{"compound": "Cr5KSe8", "space_group": "C2/m", "method": "TASK", "largest spin moment on one atom [μB]": 3.483}
{"compound": "Mg3MnO4", "space_group": "Cmmm", "method": "DFT-PBEsol", "largest spin moment on one atom [μB]": 4.212}
{"compound": "H2NiO5Se", "space_group": "C2/c", "method": "PBEsol+SOC", "largest spin moment on one atom [μB]": 1.583, "largest orbital moment on one atom, in size [μB]": 0.143}
{"compound": "Cr2TiZr2N5", "space_group": "R3m", "system": "neutral Zr vacancy (site 1 of 2), 40-atom cell", "method": "hybrid DFT (HSE06)", "remark": "not the ground state", "largest spin moment on one atom [μB]": 2.485}
{"compound": "(100)-oriented Ge2Ni2Sm surface", "space_group": "I4/mmm", "system": "4.1 Å thick film", "method": "hybrid DFT (HSE06)", "remark": "doubtful: the result may have an error that comes from the set-up or the analysis", "largest spin moment on one atom [μB]": 5.799}
{"compound": "Li2FeSiO4", "space_group": "Pmn21", "method": "r²SCAN+rVV10", "largest spin moment on one atom [μB]": 3.395}
{"compound": "(10-10)-oriented Br3RbV surface", "space_group": "P63/mmc", "system": "6.3 Å thick film", "method": "DFT (r2SCAN)", "largest spin moment on one atom [μB]": 2.661}
{"compound": "gadolinium manganite (GdMnO3)", "space_group": "Pnma", "method": "DFT (r2SCAN)", "remark": "not the ground state", "largest spin moment on one atom [μB]": 6.934}
{"compound": "calcium iodide (CaI2)", "space_group": "R-3m", "system": "Se_{I}, sublattice concentration 1/24", "method": "B1WC", "remark": "doubtful: differences from other cells or methods may come from unequal k-meshes, smearings or other settings", "largest spin moment on one atom [μB]": 0.468}
{"compound": "orthorhombic erbium manganite", "method": "TASK", "largest spin moment on one atom [μB]": 3.817}
{"compound": "yttrium indium oxide (YInO3)", "space_group": "P63cm", "system": "Mo_{In}, sublattice concentration 1/6", "method": "r²SCAN+D3(BJ)", "remark": "doubtful: the result may have an error that comes from the set-up or the analysis", "largest spin moment on one atom [μB]": 0.552}
{"compound": "(10-10)-oriented Co5Fe6Ni surface", "space_group": "P-3m1", "system": "10.3 Å thick film", "method": "hybrid DFT (HSE06)", "remark": "doubtful: the result may have an error that comes from the set-up or the analysis", "largest spin moment on one atom [μB]": 3.410}
{"compound": "NdSeF", "space_group": "P4/nmm", "method": "DFT-PBEsol", "largest spin moment on one atom [μB]": 2.999}
{"compound": "Ir2K3O6", "space_group": "R-3", "system": "V_{Ir}⁰ (site 2 of 3), 44-atom supercell", "method": "hybrid DFT (HSE06)", "remark": "doubtful: differences from other cells or methods may come from unequal k-meshes, smearings or other settings", "largest spin moment on one atom [μB]": 1.121}
{"compound": "wolframite-type nickel molybdate", "experiment": "NiMoO4 (C2/m): ordered moment = 1.45 μB (for Ni, 1.5 K, neutron powder diffraction)", "method": "LDA+U", "largest spin moment on one atom [μB]": 1.657}
{"compound": "YSeO3F", "space_group": "P21/c", "system": "P substituting for O (3-fold site), 1 in 12", "method": "DFT (r2SCAN)", "remark": "doubtful: the result may have an error that comes from the set-up or the analysis", "largest spin moment on one atom [μB]": 0.418}